Computed values

Calculations on Co3Ge2 [P-6m2] (+1.5% uniaxial strain along [0001], other dimensions held) with LDA yield a D(E) averaged from about 0.2 eV below to about 0.2 eV above E_F of 1.086 states/eV per atom, a spin polarization near the Fermi level of -34.10 % and a highest spin magnetic moment among all atomic sites of 0.596 μB. Calculations on 2H-SiC (ε_[1-100] = +1.2%, uniaxial) with PBEsol yield a static dielectric constant of 10.7. In the lab, unstrained SiC (phase not stated, 6-layer polytype) shows a static permittivity of 9.7 (given for both 3C and 6H polytypes). With PBE, we obtain for CuSn2 [Amm2] (at 1.5 GPa) a D(E) averaged from about 0.2 eV below to about 0.2 eV above E_F of 0.424 states/eV per atom. Calculations on ScWMn11 [Cm] with PBE yield a highest spin magnetic moment among all atomic sites of 1.690 μB. With PET-MAD-S 1.6 (machine-learned potential), we obtain for Mg5Cd3S8 [Cmm2] a V/N of 23.7 A^3/atom. Calculations on Rb2MnV2O7 [P-421m] with PBE+U yield a highest spin magnetic moment among all atomic sites of 4.560 μB. Calculations on TaMoN2 [C2/m] (ε_[010] = -0.8%, uniaxial) with PBE yield an a-axis lattice constant of 12.61 Å, a unit-cell parameter b of 2.886 Å, a c-axis lattice parameter of 7.672 Å, a density of 12.08 g/cm3, a mean NN distance of 2.192 Å and a shortest Ta–neighbor distance in the first coordination shell of 2.180 Å. Calculations on In6GaP5As2 [I4mm] with PET-OMAD-S (machine-learned potential) yield a formation energy from the elements of -0.02 eV per atom. With LDA, we obtain for CuAu-I-type Ga2AsSb a bulk elastic modulus of 63 GPa. Calculations on TaO2 [R3m] with PBE+D3(BJ) yield a V/N of 12.4 A^3/atom. Experiment gives TaO2 (I41/a) a volume of 11.31 Å³/atom (diffraction). Calculations on Li6CoMnN4 [I222] (+1.5% (001) biaxial strain, out-of-plane dimension fixed) with WC (remark: doubtful) yield a D(E) averaged from about 0.4 eV below to about 0.4 eV above E_F of 0.417 states/eV per atom, an E(ε) − E(0) of 3.947 meV atom⁻¹ and a mean in-plane normal stress in the tension-positive convention of 4.593 GPa. With PBEsol, we obtain for a two-dimensional crystal of YTe2I2 a calculated lowest direct bandgap of 1.173 eV.